First-principles data

Calculations on tetragonal HfZrSi2O8 (space group I-4) with MACE-MPA-0+D3(BJ) (machine-learned potential) yield a formation enthalpy of -3.34 eV per atom.

Calculations on rhombohedral CdMnSeTe (space group R3m) with DFT-PBE (remark: not the ground state; doubtful: it includes the strain energy of another functional's geometry) yield a formation enthalpy of -0.35 eV per atom.

With PET-OMAD-S (machine-learned potential), we obtain for rhombohedral CdZnSe2 (space group R3m) a formation enthalpy of -0.60 eV per atom.

With DFT-PBE, we obtain for Fe4As (space group P-43m) a formation enthalpy of 0.75 eV per atom.

Calculations on CsK2Ni2F7 (space group I4/mmm) with PBE+U yield a formation enthalpy of -2.68 eV per atom.

With PET-OMat-S (machine-learned potential), we obtain for CuInSn (space group I4mm) a formation enthalpy of 0.08 eV per atom.

With PET-OMAD-S (machine-learned potential), we obtain for Ge5As3 (space group Pm-3m) a formation enthalpy of 0.09 eV per atom.

Calculations on orthorhombic Sn3SiO8 (space group Cmmm) with DFT-PBE yield a formation enthalpy of -1.81 eV per atom.

With PET-OMat-S (machine-learned potential), we obtain for monoclinic HfTi7Si8 (space group Pm) a formation enthalpy of -0.77 eV per atom.

With DFT-r2SCAN, we obtain for rhombohedral In6GaSb7 (space group R3m) (remark: doubtful: it includes the strain energy of another functional's geometry) a formation enthalpy of -0.23 eV per atom.

With PW91, we obtain for K2Al3Ga3 (space group R3m) a formation enthalpy of 0.25 eV per atom.

Calculations on K2TaNbO6 (space group Pmm2) with DFT-PBE yield a formation enthalpy of -2.62 eV per atom.

Calculations on monoclinic Ga3AlSb4 (space group Pc) with DFT (LDA) yield a formation enthalpy of -0.12 eV per atom.

Calculations on hexagonal Ta2WN3 (space group P-6) with SCAN (remark: doubtful: it includes the strain energy of another functional's geometry) yield a formation enthalpy of -0.83 eV per atom.

Calculations on HfSnTe4 (space group P-4m2) with DFT-PBEsol yield a formation enthalpy of -0.27 eV per atom.

Calculations on HgZn3S3Te (space group Cm) with DFT-PBEsol yield a formation enthalpy of -0.51 eV per atom.

With DFT-PBEsol, we obtain for orthorhombic CdHg2Se2Te (space group Imm2) a formation enthalpy of -0.18 eV per atom.

Calculations on tetragonal AlPO4 (space group I-4) with SevenNet-l3i5 (machine-learned potential) yield a formation enthalpy of -2.67 eV per atom. In experiments on AlPO4 (P3221), the formation enthalpy is -1734 kJ/mol, or -2.995 eV/atom (298.15 K, HF solution calorimetry of Juza et al.).

Calculations on hexagonal GaAlN2 (space group P-6m2) with DFT-r2SCAN yield a formation enthalpy of -0.92 eV per atom.

With DFT-PBE, we obtain for GeO2 (space group I41/amd) (remark: doubtful: it includes the strain energy of another functional's geometry) a formation enthalpy of -1.54 eV per atom. Measurements on GeO2 (phase not stated) find a formation enthalpy of -580 kJ/mol, or -2.004 eV/atom (298 K).

With DFT (LDA), we obtain for zinc-blende SiSn a formation enthalpy of 0.14 eV per atom.

Calculations on tetragonal CaPbTi2O6 (space group I4mm) with MACE-MPA-0 (machine-learned potential) yield a formation enthalpy of -2.87 eV per atom.

Calculations on monoclinic HfNbO4 (space group P21/c) with DFT-PBEsol (remark: doubtful: it includes the strain energy of another functional's geometry) yield a formation enthalpy of -3.20 eV per atom.

Calculations on trigonal GaBP2 (space group P3m1) with DFT-PBEsol yield a formation enthalpy of -0.15 eV per atom.

Calculations on monoclinic In4P2AsSb (space group Cm) with DFT-r2SCAN (remark: doubtful: it includes the strain energy of another functional's geometry) yield a formation enthalpy of -0.31 eV per atom.

With DFT (LDA), we obtain for trigonal Pb3P2As4I4 (space group P3m1) (remark: doubtful: it includes the strain energy of another functional's geometry) a formation enthalpy of 0.12 eV per atom.

Calculations on orthorhombic ZrVSi2 (space group Pmc21) with vdW-DF-cx (remark: doubtful: it includes the strain energy of another functional's geometry) yield a formation enthalpy of -0.58 eV per atom.

With DFT-PBEsol, we obtain for orthorhombic ScTaO4 (space group Cmc21) a formation enthalpy of -3.16 eV per atom.

Calculations on In2GaAlSe6 (space group P-6m2) with DFT-r2SCAN (remark: doubtful: it includes the strain energy of another functional's geometry) yield a formation enthalpy of -0.61 eV per atom.

Calculations on rock-salt HfN (space group Fm-3m) with DFT (LDA) (remark: doubtful: it includes the strain energy of another functional's geometry) yield a formation enthalpy of -2.26 eV per atom. When it is measured, the formation enthalpy is -88.2 kcal/mol (B1, 298 K).

With DFT-PBE, we obtain for tetragonal Ti2MnCo (space group P4/mmm) a formation enthalpy of -0.41 eV per atom.

With DFT-PBE, we obtain for monoclinic Sn2Ge3Te5 (space group C2/m) a formation enthalpy of -0.16 eV per atom.